{"formula": "InBP2", "sg": "No. 115", "xc": "rSCAN", "m_e* [m_e]": 0.30}
{"formula": "Ge2SbBiTe5", "sg": "No. 156", "xc": "rev-vdW-DF2", "volume [Å³ per atom]": 30.7}
{"formula": "ordered Ba0.5Ca0.5TiO3", "sg": "No. 99", "xc": "LDA", "remark": "doubtful: it includes the strain energy of another functional's geometry", "formation energy from the elements [eV per atom]": -3.43}
{"formula": "ZrVSiGe", "sg": "No. 25", "case": "(001)-plane biaxial strain: +2.4%", "xc": "rSCAN", "theoretical energy gap [eV]": 0.00}
{"formula": "Ta3AlC2 MAX phase", "case": "uniaxially strained by -2.25% along [0001]", "xc": "r²SCAN", "unit cell dimension a [Å]": 3.107, "c lattice constant [Å]": 18.78, "calculated density [g/cm^3]": 12.56, "average nearest-neighbor distance [Å]": 2.292, "shortest bond length from Al to its first coordination sphere [Å]": 2.804, "distance from Al to its farthest first-shell neighbor [Å]": 3.107, "observed": "unstrained Ta3AlC2 (P63/mmc): a = 3.09, c = 19.16 Å, density 12.2 g/cm³ (theoretical density from lattice parameters)"}
{"formula": "MgAl2", "sg": "No. 227", "case": "(001)-plane biaxial strain: +0.75%", "xc": "GGA-PBEsol", "softest optical mode frequency at q = 0 (negative if unstable) [cm-1]": 110.8}
{"formula": "CdI2", "case": "atomically thin sheet", "xc": "r²SCAN", "VBM depth below vacuum [eV]": 6.70}
{"formula": "MgIn2Te4", "sg": "No. 82", "xc": "GGA-PBEsol", "volume [Å³ per atom]": 34.5}
{"formula": "YIn2Cu3O6", "sg": "No. 12", "case": "uniaxially strained by -1.2% along [001]", "xc": "PET-OMAD-S (machine-learned potential)", "total energy per atom referenced to zero strain [meV per atom]": 0.608, "stress along the uniaxial loading direction (positive for tension) [GPa]": -1.189}
{"formula": "InAl2NSb2", "sg": "No. 119", "xc": "GGA-PBE", "volume [Å³ per atom]": 23.1}
{"formula": "ordered Hg0.5Zn0.5Te", "sg": "No. 160", "case": "ε_biax = +2.4% in the (0001) plane, all other strains zero", "xc": "Stillinger-Weber (force field)", "remark": "without LO-TO splitting", "highest-frequency Γ mode without LO–TO splitting [cm-1]": 253}
{"formula": "MnNiC2O6", "sg": "No. 148", "xc": "vdW-DF-cx", "maximum site-projected spin moment [μB]": 4.513}
{"formula": "wurtzite Si0.5Ge0.5", "sg": "No. 186", "case": "(11-20)-plane biaxial strain: +1.2%", "xc": "GGA-PBEsol", "volume [Å³ per atom]": 21.8}
{"formula": "Ge3N4", "sg": "P31c", "case": "+2% biaxial strain in the (0001) plane, other dimensions held", "xc": "r²SCAN", "m_e* [m_e]": 0.23}
{"formula": "La2Ni3Ga9", "sg": "No. 63", "xc": "GGA-PBE", "unit cell dimension a [Å]": 13.10, "length of lattice vector b [Å]": 7.605, "c lattice constant [Å]": 9.720}
{"formula": "α-BeCl2", "sg": "No. 72", "case": "(100)-plane biaxial strain: +2%", "xc": "rVV10", "m_e* [m_e]": 0.42}
{"formula": "CoPdNi2", "sg": "No. 25", "case": "ε_biax = +2.4% in the (010) plane, all other strains zero", "xc": "GGA-PBE", "density of states N(E) averaged over approximately E_F ± 0.2 eV [states/eV per atom]": 1.465, "avg. Fermi velocity v_F [10⁵ m/s]": 2.030, "spin polarization ratio near the Fermi energy [%]": -79.68, "maximum site-projected spin moment [μB]": 1.850}
{"formula": "ordered Hf0.25Zr0.5Ti0.25Si", "sg": "No. 25", "xc": "WC", "density of states N(E) averaged over approximately E_F ± 0.2 eV [states/eV per atom]": 0.439}
{"formula": "β-Y2Si2O7", "case": "uniaxially strained by +1% along [001]", "xc": "GGA-PBEsol", "volume [Å³ per atom]": 13.0, "observed": "unstrained Y2Si2O7 (C2/m): volume 12.91 Å³/atom (100 K, diffraction)"}
{"formula": "MoGeC2", "sg": "No. 156", "xc": "GGA-PBE", "remark": "doubtful: it includes the strain energy of another functional's geometry", "formation energy from the elements [eV per atom]": 0.55}
{"formula": "orthorhombic BaTiO3", "xc": "GW (G0W0@LDA)", "theoretical minimum vertical band gap [eV]": 4.643, "observed": "BaTiO3 (tetragonal, P4mm): smallest direct gap 3.05 eV (single crystal, 298 K, from k^2 extrapolation, optical absorption edge)"}
{"formula": "Ti2PtSe2Te4", "sg": "P3m1", "case": "-3% uniaxial strain along [11-20]", "xc": "rev-vdW-DF2", "volume [Å³ per atom]": 25.0}
{"formula": "ordered Ga0.5Al0.5As0.5Sb0.5", "sg": "No. 160", "xc": "PET-MAD-S 1.6 (machine-learned potential)", "formation energy from the elements [eV per atom]": -0.38}
{"formula": "CrVO4-type PVO4", "sg": "Cmcm", "case": "-0.75% biaxial strain in the (001) plane", "xc": "GGA-PBEsol", "density of states N(E) averaged over approximately E_F ± 0.4 eV [states/eV per atom]": 0.448, "spin polarization ratio near the Fermi energy [%]": 99.98, "maximum site-projected spin moment [μB]": 1.870, "total energy per atom referenced to zero strain [meV per atom]": 0.922, "average in-plane stress (σ_xx + σ_yy)/2 (tensile > 0) [GPa]": -1.783, "observed": "unstrained PVO4 (Cmcm): ordered moment 0.8 μB (for V, 2 K, neutron powder diffraction)"}
{"formula": "MgHgCl4", "case": "sheet", "xc": "PET-OMat-S (machine-learned potential)", "formation energy from the elements [eV per atom]": -1.38}
{"formula": "NaTaO3", "sg": "No. 161", "xc": "GGA-PBE", "volume [Å³ per atom]": 12.2, "observed": "NaTaO3 (Pnma): volume 12.54 Å³/atom (diffraction)"}
{"formula": "MgZnO2", "sg": "Pmc21", "case": "+1.6% uniaxial strain along [100]", "xc": "rigid-ion Morse (force field)", "volume [Å³ per atom]": 11.9}
{"formula": "ordered Hf0.5Zr0.5O2", "sg": "No. 7", "case": "uniaxially strained by +1% along [100]", "xc": "GGA-PBE", "total energy per atom referenced to zero strain [meV per atom]": 0.849, "stress along the uniaxial loading direction (positive for tension) [GPa]": 2.288}
{"formula": "moissanite-6H (SiC)", "case": "initial space group P63mc, form 1", "xc": "non-SCC DFTB (tight binding)", "volume [Å³ per atom]": 10.5, "observed": "volume 10.36 Å³/atom (6-layer polytype, diffraction)"}
{"formula": "CsCl-type RhAl", "xc": "PBE+SOC", "remark": "without LO-TO splitting", "highest-frequency Γ mode without LO–TO splitting [cm-1]": 276}
{"formula": "ordered Mg0.5Zn0.5SnO3", "sg": "No. 146", "xc": "GGA-PBEsol", "bulk modulus B [GPa]": 156}
{"formula": "ScSnGeSbSe5", "sg": "No. 156", "case": "(0001)-plane biaxial strain: -2%", "xc": "LDA", "remark": "doubtful: it includes the strain energy of another functional's geometry", "total energy per atom referenced to zero strain [meV per atom]": -14.63}